DFT results

vdW-DF3-opt1 gives tetragonal Ba<sub>2</sub>SrLa<sub>3</sub>Ca<sub>6</sub> (I4mm) (under biaxial strain of +3% in the (110) plane) a V/N of 43.0 Å3/atom.
SG4 gives Sc2TiN (Immm) a V/N of 16.6 Å3/atom.
r2SCAN+rVV10 gives trigonal W<sub>3</sub>SSe<sub>5</sub> (P3m1) a V/N of 20.3 Å3/atom.
PBEsol predicts that triclinic ordered Mg<sub>0.5</sub>Cd<sub>0.5</sub>Se<sub>0.5</sub>Te<sub>0.25</sub>S<sub>0.25</sub> (P1) has a V/N of 27.7 Å3/atom.
rVV10 predicts that triclinic NiSe<sub>6</sub>IBr (P1) has a V/N of 27.5 Å3/atom.
rVV10 gives trigonal CdGa<sub>2</sub>HfO<sub>6</sub> (P-3m1) a V/N of 12.3 Å3/atom.
HSE06 predicts that In3AlAs4 (P3m1) (+1.5% biaxial strain in the (0001) plane) has a V/N of 27.6 Å3/atom.
r²SCAN predicts that orthorhombic Hf<sub>2</sub>Ti<sub>2</sub>N<sub>4</sub>SO (Amm2) has a V/N of 16.9 Å3/atom.
r²SCAN gives trigonal Sc<sub>6</sub>O (P-31m) a V/N of 21.0 Å3/atom.
r²SCAN gives tetragonal ordered AlAs<sub>0.6</sub>Sb<sub>0.4</sub> (I-4m2) a V/N of 25.4 Å3/atom.
SevenNet-l3i5 (machine-learned potential) gives orthorhombic CaCo<sub>2</sub>SiGe (Fmm2) a V/N of 15.6 Å3/atom.
Experiment gives C (R-3m) at ambient pressure a volume of 8.74 Å³/atom (diffraction). optPBE-vdW predicts that rhombohedral graphite (carbon) (R-3m) (at 3 gigapascals) has a V/N of 8.5 Å3/atom.
LDA gives Al4AsSbBi2 (P2/m) (at 2 GPa) a V/N of 21.9 Å3/atom.
PBEsol predicts that cubic ordered Sr<sub>0.5</sub>Ca<sub>0.5</sub>Cu (Fm-3m) has a V/N of 23.3 Å3/atom.
LAK predicts that orthorhombic MoGeSi (F222) has a V/N of 14.5 Å3/atom.
SevenNet-l3i5 (machine-learned potential) predicts that rhombohedral VFe<sub>4</sub>AlSi<sub>2</sub> (R-3m) has a V/N of 11.1 Å3/atom.
PET-OMat-S (machine-learned potential) gives AgPd2Sn (P4mm) a V/N of 17.9 Å3/atom.
r²SCAN predicts that trigonal MgTlBiCl<sub>6</sub> (P312) has a V/N of 31.2 Å3/atom.
HSE06 gives trigonal Al<sub>3</sub>PSb<sub>2</sub> (P3m1) a V/N of 26.2 Å3/atom.
PBEsol gives Sr2IrH5 (I4mm) a V/N of 13.5 Å3/atom.
HISS+SOC predicts that rhombohedral ordered Cd<sub>0.5</sub>Zn<sub>0.5</sub>S<sub>0.75</sub>Te<sub>0.25</sub> (R3m) (under biaxial strain of -3% in the (0001) plane) has a V/N of 23.3 Å3/atom.
r²SCAN gives cubic NaAu<sub>3</sub>ZrTe<sub>4</sub> (P-43m) a V/N of 31.2 Å3/atom.
PBEsol predicts that CaTi2Pt3 (P4/mmm) has a V/N of 17.3 Å3/atom.
LDA predicts that TiSi4C5 (P3m1) has a V/N of 10.7 Å3/atom.
r²SCAN predicts that In4Ga3As7 (R3m) has a V/N of 26.0 Å3/atom.
PET-OMat-S (machine-learned potential) predicts that cubic MoSnO<sub>4</sub> (P2<sub>1</sub>3) (under biaxial strain of +1.5% in the (001) plane) has a V/N of 18.5 Å3/atom.
r²SCAN gives monoclinic K<sub>2</sub>Na<sub>2</sub>SnO<sub>4</sub> (C2/m) a V/N of 15.9 Å3/atom.
r²SCAN predicts that cubic Co<sub>3</sub>PtN (Pm-3m) (under biaxial strain of +2% in the (001) plane) has a V/N of 11.2 Å3/atom.
r2SCAN+rVV10 predicts that tetragonal Rb<sub>2</sub>TiCl<sub>4</sub>Br<sub>2</sub> (I4/mmm) has a V/N of 28.2 Å3/atom.
MACE-MPA-0 (machine-learned potential) gives tetragonal Nb<sub>2</sub>Ni<sub>4</sub>Al<sub>3</sub>Ge<sub>3</sub> (I4/mmm) a V/N of 13.7 Å3/atom.
EAM (force field) predicts that L21 TaCo<sub>2</sub>Al (under biaxial strain of -0.75% in the (001) plane) has a V/N of 13.8 Å3/atom.
Measurements on CaSb2O6 (P-31m) find a volume of 13.27 Å³/atom (294 K, diffraction). PET-OMat-S+D3(BJ) (machine-learned potential) predicts that PbSb2O6-type calcium metaantimonate (P-31m) has a V/N of 13.5 Å3/atom.